Computed values

At the hybrid DFT (HSE06) level, a neutral Te vacancy (V$_\text{Te}$) in Cd$_{4}$S$_{3}$Te (P$\bar{4}$m2) (32-atom cell) shows a computed widest gap near the Fermi level of 1.579 eV and a computed gap between filled and empty levels of 1.579 eV.
According to hybrid DFT (HSE06), Se substituting for C in CuCNS (P63mc) (1 in 8) has a computed widest gap near the Fermi level of 1.611 eV and a computed gap between filled and empty levels of 1.349 eV. Experiment gives undoped CuCNS (P63mc) a band gap of 3.6 eV.
At the hybrid DFT (HSE06) level, Pd substituting for Ge in Zr2TiGeO8 (P2) (1 in 4) shows a computed widest gap near the Fermi level of 3.549 eV and a computed gap between filled and empty levels of 3.549 eV.
At the r2SCAN+rVV10 level, F substituting for O (site 4 of 4) in Cu3Nb2O8 (P-1) (1 in 16) (remark: not the ground state) shows a computed widest gap near the Fermi level of 1.139 eV and a computed gap between filled and empty levels of 0.000 eV. Experiment gives Cu3Nb2O8 (P-1) a band gap of 2.5 eV (film, 145 nm, 295 K, UV-vis absorption edge).
According to hybrid DFT (HSE06), Sn on the P site (Sn$_\text{P}$) (site 2 of 5) in Ga$_{5}$AlP$_{5}$Sb (Pmm2) (10% Sn) (remark: doubtful: the k-mesh, or the interpolation on it, may be too coarse) has a computed widest gap near the Fermi level of 0.951 eV.
According to hybrid DFT (HSE06), a neutral F interstitial in RuAgBi2O6 (R3) (30-atom cell) has a computed widest gap near the Fermi level of 0.590 eV, a computed gap between filled and empty levels of 0.097 eV, a net spin moment of the cell of 8 μB and a largest spin moment on one atom of 1.704 μB.
At the optB88-vdW level, an atomically thin sheet of LaTlI shows a computed widest gap near the Fermi level of 0.434 eV and a computed gap between filled and empty levels of 0.434 eV.
At the hybrid DFT (HSE06) level, Hg on the Al site (Hg$_\text{Al}$) in In$_{2}$GaAl$_{2}$As$_{5}$ (I$\bar{4}$m2) (1 in 6) shows a computed widest gap near the Fermi level of 1.042 eV and a computed gap between filled and empty levels of 0.000 eV.
At the hybrid DFT (HSE06) level, Pb4Sn4Se2SbTe5 (Cm) (far pair) shows a computed widest gap near the Fermi level of 0.260 eV and a computed gap between filled and empty levels of 0.000 eV.
At the M08-HX level, h-GaTe shows a computed widest gap near the Fermi level of 3.107 eV and a computed gap between filled and empty levels of 3.107 eV. In experiments on GaTe (P63/mmc), the smallest direct gap is 1.45 eV (film, optical transmission).
According to LAK, FeSi2 (Cmce) has a computed widest gap near the Fermi level of 1.129 eV and a computed gap between filled and empty levels of 1.129 eV. In experiments on FeSi2 (Cmce), the band gap is 0.81 eV (beta (orthorhombic), single crystal, 4 K, optical transmission).
At the B1WC level, beta-Ga$_{2}$Se$_{3}$ shows a computed widest gap near the Fermi level of 2.072 eV and a computed gap between filled and empty levels of 2.072 eV. Measurements on Ga2Se3 (Cc) find a band gap of 2.04 eV (β, 77 K, indirect, electroabsorption).